Simulation summary

r²SCAN predicts that Ba₂SrSn₂O₇ (I4/mmm, no. 139) has a formation energy of -2.54 eV atom⁻¹.
r²SCAN predicts that Sr2Zn2O2SeS (P3m1) has a formation energy of -2.03 eV atom⁻¹.
r²SCAN predicts that TlSn₂(PO₄)₃ (R3̄c, no. 167) has a formation energy of -2.15 eV atom⁻¹.
r²SCAN predicts that Lu2Cu2O5 (Pna21) has a formation energy of -2.45 eV atom⁻¹.
r2SCAN+U predicts that Sr₂Mn₂SnO₈ (C2/m, no. 12) has a formation energy of -2.36 eV atom⁻¹.
r2SCAN+U predicts that Cu₂NiO₄ (C2/c, no. 15) has a formation energy of -0.78 eV atom⁻¹.
r²SCAN gives Y₅Al₃C₄ (P4/mbm, no. 127) a formation energy of -0.52 eV atom⁻¹.
r²SCAN gives CaTeO3 (P21) a formation energy of -2.12 eV atom⁻¹. In the lab, CaTeO3 (phase not stated) shows a formation enthalpy of -1123 kJ/mol.
r²SCAN gives Zn2OS (I-42d) a formation energy of -1.24 eV atom⁻¹.
r²SCAN gives AgTi₃S₆ (P3̄1c, no. 163) a formation energy of -1.35 eV atom⁻¹.
r²SCAN predicts that Nd₂Cu(SO₄)₂(TeO₃)₂ (P1̄, no. 2) has a formation energy of -1.97 eV atom⁻¹.
r²SCAN predicts that HP-Bi₂O₃ has a formation energy of -1.25 eV atom⁻¹. In the lab, Bi2O3 (P21/c) shows a formation enthalpy of -573.9 kJ/mol, or -1.19 eV/atom.
r²SCAN predicts that SnSi2O6 (C2/c) has a formation energy of -2.59 eV atom⁻¹.
r2SCAN+U predicts that Na₂Mn₃Cl₈ (R3̄m, no. 166) has a formation energy of -1.78 eV atom⁻¹.
r²SCAN predicts that LaAg2O4 (C2/c) has a formation energy of -1.49 eV atom⁻¹.
r2SCAN+rVV10 gives tetragonal TlInTe2 (I4/mcm) a formation energy of -0.48 eV atom⁻¹.
r²SCAN predicts that ZnS₂ (Pa3̄, no. 205) has a formation energy of -0.51 eV atom⁻¹.
r²SCAN predicts that Ba₂MoO₅ (Pna2₁, no. 33) has a formation energy of -2.82 eV atom⁻¹.
r²SCAN predicts that Ca₂NH (Fd3̄m, no. 227) has a formation energy of -0.94 eV atom⁻¹.
r²SCAN predicts that NaInSe₂ (R3̄m, no. 166) has a formation energy of -1.01 eV atom⁻¹.
r²SCAN gives Nb2AlC MAX phase (P63/mmc) a formation energy of -0.60 eV atom⁻¹.
r²SCAN predicts that Ba₂LaTaO₆ (P2₁/c, no. 14) has a formation energy of -3.38 eV atom⁻¹.
r2SCAN+rVV10 gives RbNdS₂ (R3̄m, no. 166) a formation energy of -2.13 eV atom⁻¹.
r²SCAN gives Zn₂(BO₃)(OH) (P2₁, no. 4) a formation energy of -1.84 eV atom⁻¹. Measurements on it find a formation enthalpy of -3030 kJ/mol for Zn4B2H2O8, or -1.963 eV/atom (powder, solution calorimetry in hydrochloric acid).